Simulation summary

HfZrGe2O8 (space group Pmm2)
functional: HSE06@PBE
calculated energy gap: 2.4 eV

aluminum orthotantalate (AlTaO4) (space group P-4m2)
functional: PW91
calculated energy gap: 3.0 eV

zirconium niobium titanium oxide ZrNbTi2O8 (space group C222), +2.4% biaxial strain in the (010) plane
functional: DFT (PBE)
remark: doubtful
spin polarization near the Fermi level: 22.07 %
largest single-site spin moment (m_max): 0.127 μB

gadolinium mercury germanide Gd3Hg4Ge (space group I4/mcm)
functional: PBE+U
average volume per atom: 25 Å³ per atom

gamma-TaNO, +0.8% uniaxial strain along [001]
functional: DFT (PBEsol)
unit cell dimension a: 13.04 Å
b-axis length: 3.861 Å
lattice constant c: 6.752 Å
density ρ: 8.673 g/cm3
mean nearest-neighbor separation: 1.949 Å
shortest bond length from N to its first coordination sphere: 1.916 Å
expt.: TaNO (C2/m): a = 12.931, b = 3.874, c = 6.698 Å (powder X-ray diffraction, on the paper's own axes)

CaBe2Ge2-type LaNi2As2, -1.2% biaxial strain in the (001) plane
functional: DFT (PBE)
unit cell dimension a: 4.221 Å
lattice constant c: 9.609 Å
density ρ: 7.876 g/cm3
mean nearest-neighbor separation: 2.570 Å
shortest bond length from Ni to its first coordination sphere: 2.398 Å
longest Ni–neighbour distance in the first coordination sphere: 2.445 Å
expt.: unstrained LaNi2As2 (tetragonal CaBe2Ge2-type, P4/nmm): c = 9.47 Å (diffraction)

zirconium hafnium oxide ZrHfO4 (space group P-4m2)
functional: r2SCAN meta-GGA
average volume per atom: 11 Å³ per atom

Re2Ag (space group Cmmm)
functional: PET-MAD-S 1.6 (machine-learned potential)
remark: doubtful: it relaxed to a cell whose proportions differ from the given one's by over 8%
lowest zone-center optical phonon frequency (negative if imaginary): 35.95 cm^-1

Zr-Ag compound ZrAg (space group R-3m)
functional: TPSS
calculated energy gap: 0.0 eV

WMoTe4 (space group P-6m2)
functional: PBE+D3(BJ)
lowest zone-center optical phonon frequency (negative if imaginary): 29.73 cm^-1

Ge2SiN4 (space group Cc), -2% uniaxial strain along [010]
functional: r2SCAN meta-GGA
remark: doubtful
direction-averaged hole mass m_h (harmonic mean): 1.351 m_e

elemental rhodium (Rh) (space group P63/mmc)
functional: DFT (PBE)
unit cell dimension a: 2.709 Å
lattice constant c: 8.847 Å
density ρ: 12.15 g/cm3
mean nearest-neighbor separation: 2.709 Å
expt.: Rh (cubic, Fm-3m): density = 12.5 g/cm³

Lu-Pt-Au-Ag compound Lu4PtAuAg2 (space group R-3m)
functional: PET-OMAD-S (machine-learned potential)
lowest zone-center optical phonon frequency (negative if imaginary): 42.72 cm^-1

hafnium nickel silicide Hf3Ni2Si3 (space group Cmcm), -1% biaxial strain in the (001) plane
functional: DFT (PBE)
average volume per atom: 15 Å³ per atom
expt.: unstrained Hf3Ni2Si3 (Cmcm): volume = 15.35 Å³/atom (diffraction)

Ca5OSe4 (space group I4/mmm)
functional: DFT (PBEsol)
average volume per atom: 23 Å³ per atom

GaB3N2P2 (space group P3m1)
functional: rev-vdW-DF2
formation energy: 0.1 eV/atom

tungsten molybdenum nitride WMo2N3 (space group C2/m), +2.4% uniaxial strain along [001], other dimensions held
functional: DFT (PBEsol)
DOS within ~0.4 eV of E_F: 0.482 states/eV per atom
strain energy: 13.94 meV/atom
axial stress under uniaxial loading (tensile positive): 18.41 GPa

VAsF (space group P3m1)
functional: PBE+D3(BJ)
formation energy: -1.1 eV/atom

barium strontium tantalum oxide Ba3SrTa2O9 (space group P63/mmc), -0.8% biaxial strain in the (10-10) plane
functional: PET-OMAD-S+D3(BJ) (machine-learned potential)
average volume per atom: 16 Å³ per atom
expt.: unstrained Ba3SrTa2O9 (P63/mmc): volume = 16.34 Å³/atom (diffraction)

Ce4AuPdCu2 (space group Pmmm)
functional: MACE-MPA-0 (machine-learned potential)
average volume per atom: 22 Å³ per atom

CsCNS (space group Pnma), +0.5% biaxial strain in the (001) plane
functional: HSE06@PBE
calculated lowest direct band-gap energy E_dir: 5.392 eV

hafnium(IV) telluride (HfTe2) (space group P-3m1)
functional: DFT-LDA
DOS within ~0.2 eV of E_F: 0.305 states/eV per atom
mean magnitude of the group velocity on the Fermi surface: 5.202 10⁵ m/s

samarium manganese germanide SmMn6Ge6 (space group P6/mmm)
functional: DFT (PBE)
average volume per atom: 15 Å³ per atom

antifluorite dirubidium telluride
functional: PBE+D2
calculated lowest direct band-gap energy E_dir: 2.214 eV